1. rhombohedral LuScIn$_{2}$N$_{4}$ (lutetium scandium indium nitride) [R-3m, no. 166]: r2SCAN (remark: without LO-TO splitting) highest-frequency Γ mode without LO–TO splitting 605 cm-1
2. tetragonal TiAl$_{2}$Si (titanium aluminum silicide) [I-4m2, no. 119]: r2SCAN formation energy from the elements -0.43 eV atom⁻¹
3. cubic Ba-Sr-Mg compound BaSr$_{3}$Mg$_{4}$ [Im-3m, no. 229]: HSEsol volume per atom 37.3 Å³/atom
4. rhombohedral CdZn$_{3}$O$_{4}$ (cadmium zinc oxide) [R3m, no. 160], at 3 GPa: HSE06 calculated minimum direct energy gap 1.694 eV; vs observed: CdZn3O4 (alloy, P63mc): band gap = 2.46 eV (film, near-band-edge luminescence)
5. tetragonal CdMg$_{4}$S$_{4}$Se [I-4m2, no. 119]: PET-OMat-S (machine-learned potential) volume per atom 24.4 Å³/atom
6. CsRbBr2 [R-3m], at 3 GPa: r2SCAN lowest zone-center optical phonon frequency (negative if imaginary) 72.69 cm-1, one-third of the trace of the high-frequency dielectric tensor 2.651, directionally averaged long-wavelength refractive index 1.628, double refraction (n$_{e}$ − n$_{o}$) 0.007
7. tetragonal Ca-Ga-Al compound CaGa$_{2}$Al$_{2}$ [P4/nmm, no. 129]: r²SCAN+SOC formation energy from the elements -0.37 eV atom⁻¹
8. cubic Zr-Os-Ir-Al compound ZrOsIrAl [F-43m, no. 216]: rSCAN volume per atom 15.6 Å³/atom
9. tetragonal RbAgBr$_{2}$ (rubidium silver bromide) [P4/nmm, no. 129]: r²SCAN+D3(BJ)-ATM volume per atom 33.5 Å³/atom
10. rhombohedral Ge$_{7}$S$_{2}$Se$_{2}$Te$_{3}$ [R-3m, no. 166]: LDA (remark: doubtful: the gap is so narrow that the bands may be inverted) conduction-band effective mass 0.09 mₑ
11. K6OPo2 [P-3m1]: MS-B86bl formation energy from the elements -0.90 eV atom⁻¹
12. tetragonal Mg-La-Pd compound Mg$_{2}$LaPd$_{2}$ [I4/mmm, no. 139]: PET-OMat-S (machine-learned potential) formation energy from the elements -0.66 eV atom⁻¹
13. Ga4Al2N3P3 [P3m1]: PBEsol formation energy from the elements -0.46 eV atom⁻¹
14. monoclinic InGa$_{2}$AlSb$_{2}$As$_{2}$ [Cm, no. 8]: LDA volume per atom 26.3 Å³/atom
15. HfTi2Pt4P4 [I-42m]: PBEsol+DMFT largest screened d-shell local moment in the paramagnetic phase 0.000 μ_B, largest unscreened (instantaneous) d-shell local moment 1.541 μ_B
16. CsCdTlF4 [I4mm], lattice parameters set to CsMgTlF4 values: HSE06 (remark: without LO-TO splitting) highest-frequency Γ mode without LO–TO splitting 604 cm-1
17. rhombohedral Ti$_{2}$WB$_{6}$ (titanium tungsten boride) [R-3m, no. 166]: rSCAN electronic DOS in a window of about ±0.2 eV centered on the Fermi energy 0.255 states/eV per atom
18. Cs2BaZn2Se4 [C2/m]: PBEsol Voigt–Reuss–Hill shear modulus 12.47 GPa, Young's modulus E in the Hill approximation 30.65 GPa, ν$_{H}$ 0.229, isotropic aggregate V$_{P}$ 2.691 km/s, v$_{t}$ (polycrystal) 1.595 km/s, θ$_{D}$ from the mean sound velocity 165.7 K
19. triclinic Ti$_{2}$S$_{4}$Br$_{3}$Cl [P1, no. 1]: HSE06+D3(BJ) calculated minimum direct energy gap 1.908 eV, hole effective mass (harmonic mean over directions) 1.403 mₑ, Voigt–Reuss–Hill shear modulus 17.85 GPa, Young's modulus E in the Hill approximation 44.42 GPa, ν$_{H}$ 0.244
20. In3AlSb2As2 [R3m]: PET-OMat-S (machine-learned potential) Voigt–Reuss–Hill shear modulus 21.08 GPa, Young's modulus E in the Hill approximation 54.47 GPa, elastic stiffness c11 72.91 GPa, elastic stiffness c12 29.45 GPa, elastic stiffness c13 25.90 GPa, elastic stiffness c33 85.28 GPa
21. BeCdSn2P4 [I-4]: PET-OMAD-S (machine-learned potential) formation energy from the elements -0.14 eV atom⁻¹
22. CdSiTeO6 [P312]: AM05 (remark: doubtful: it includes the strain energy of another functional's geometry) formation energy from the elements -1.55 eV atom⁻¹
23. vacancy-ordered double perovskite Cs2TeBr6 [Fm-3m]: PBEsol lowest zone-center optical phonon frequency (negative if imaginary) 28.59 cm-1
24. rhombohedral RaSrSTe [R3m, no. 160]: r2SCAN volume per atom 36.9 Å³/atom
25. triclinic Cu$_{2}$GaAlSe$_{2}$S$_{2}$ [P1, no. 1]: LDA volume per atom 19.3 Å³/atom
26. BeCdSe2 [I-42d]: r2SCAN volume per atom 22.2 Å³/atom
27. tetragonal YZrGe (yttrium zirconium germanide) [P4/nmm, no. 129]: HSE06 (remark: without LO-TO splitting) highest-frequency Γ mode without LO–TO splitting 252 cm-1
28. monoclinic AsSeCl [C2/m, no. 12]: AFQMC cohesive energy of the solid 2.679 eV atom⁻¹
29. Li3Au3H4F2 [Cm]: r²SCAN50 (remark: doubtful: the cell and its end members may not have kept one structure) formation energy referenced to the R-3m phases of LiAuH$_{2}$ and LiAuF$_{2}$ -68.20 meV/atom
30. hexagonal Mg-Ni-Zn compound MgNi$_{2}$Zn$_{3}$ [P6/mmm, no. 191], lattice parameters set to MgPd$_{2}$Zn$_{3}$ values: PBEsol (remark: without LO-TO splitting) highest-frequency Γ mode without LO–TO splitting 275 cm-1
31. tetragonal Pb$_{4}$SbBiO [I4mm, no. 107]: mBEEF volume per atom 28.8 Å³/atom
32. BaSrSi [F-43m]: HSE06 calculated minimum direct energy gap 0.593 eV